Simulation summary

rhombohedral ordered Cd0.5Hg0.5Se0.5Te0.5 (R3m), P = 2 GPa | DFT (LDA) (remark: without LO-TO splitting) | highest-frequency Γ mode without LO–TO splitting: 180 1/cm
monoclinic ordered Sn0.5Ge0.5Se0.25Te0.75 (Pm) | rSCAN (remark: doubtful: it includes the strain energy of another functional's geometry) | ΔHf: -0.2 eV atom⁻¹
tetragonal PtBe12 (I4/mmm) | DFT-PBEsol | electronic DOS in a window of about ±0.4 eV centered on the Fermi energy: 0.149 states/eV per atom
Ca3LaSi8 (P-4m2) | revTPSS | electronic DOS in a window of about ±0.4 eV centered on the Fermi energy: 0.306 states/eV per atom
α-Si3N4 (P31c), -2.4% biaxial strain in the (0001) plane | GFN1-xTB (tight binding) | V/N: 11 Å3/atom [observed: unstrained Si3N4 (P31c): volume 10.49 Å³/atom (diffraction)]
cubic Ag (silver) (Im-3m) | PBEsol+SOC | electronic DOS in a window of about ±0.2 eV centered on the Fermi energy: 0.283 states/eV per atom | mean Fermi speed: 13.62 10⁵ m/s | elastic modulus C11: 109.3 GPa | elastic modulus C12: 118.6 GPa | elastic modulus C44: 71.80 GPa
In3ScAl2N6 (P31m) | DFT (r2SCAN) | electron effective mass m*: 0.21 m_e
In3Ga2N5 (C2/m) | PET-MAD-S 1.6 (machine-learned potential) | VRH shear modulus G: 99.38 GPa | Young's modulus (Voigt–Reuss–Hill average): 256.8 GPa | ν (Hill average): 0.292 | longitudinal sound velocity vl (polycrystalline): 6.462 km s⁻¹ | polycrystalline shear wave velocity: 3.503 km s⁻¹ | Debye temperature from elastic constants: 517.7 K
cubic CoFeRb2F6 (Fm-3m) | PBE+U | calculated band gap on the k-point mesh, which may exceed the true gap (0 if below 0.1 eV): 0.30 eV
Sr2HgOsO6 (Fm-3m) | SCAN | net magnetic moment μ: 0.2 μ_B/atom
trigonal Au3CsO2 (P-3m1) | HSE06@PBE | calculated minimum direct band gap: 2.700 eV
Hf2CN (C2), +1.5% biaxial strain in the (001) plane | PET-OMAD-S (machine-learned potential) | V/N: 12 Å3/atom
trigonal GaInNSb (P3m1), (0001) in-plane biaxial strain of -1% | DFT (LDA) (remark: doubtful) | mean Fermi speed: 4.561 10⁵ m/s
tetragonal ordered Ge0.5Sn0.5O (P4mm), P = 2 GPa | PBE+D3(BJ) (remark: without LO-TO splitting) | highest-frequency Γ mode without LO–TO splitting: 482 1/cm
Sr2InPO6 (P4/mmm) | MACE-MPA-0 (machine-learned potential) | B0: 120 GPa
Pb3HfTi2O9 (Pmm2) | HSE03 | calculated band gap Eg: 3.2 eV
GaAl3O6 (R3), -2% uniaxial strain along [0001] | PBE0@PBE | calculated band gap Eg: 7.0 eV [observed: GaAl3O6 (alloy, R-3c): band gap 7.88 eV (film, XPS energy-loss onset)]
HfS2 (hafnium disulfide), freestanding sheet, +3% in-plane uniaxial strain perpendicular to the shortest lattice vector | r²SCAN+rVV10 | conduction band minimum below the vacuum level: 5.0 eV
monoclinic ordered Hf0.25Zr0.75O2 (C2/c) | DFT-PBE | total energy with respect to the P-4m2-ordered phase: -0.156 meV/atom
Pb2HfTiO6 (I4/m), +1.6% biaxial strain in the (001) plane | DFT-PBE | V/N: 14 Å3/atom
LaBiSc2O6 (R32), at 7.5 GPa | DFT-PBE | calculated band gap Eg: 1.7 eV
SnGe9 (Imm2), at 2 GPa | DFT-PBEsol | V/N: 23 Å3/atom
hexagonal AlN (aluminum nitride) (P6_3/mmc) | rev-vdW-DF2 | calculated band gap Eg: 1.8 eV [observed: AlN (adamantine, P63mc): band gap 6.2 eV (300 K)]
orthorhombic In8AuPd (C222) | PET-OMat-S (machine-learned potential) (remark: without LO-TO splitting) | highest-frequency Γ mode without LO–TO splitting: 143 1/cm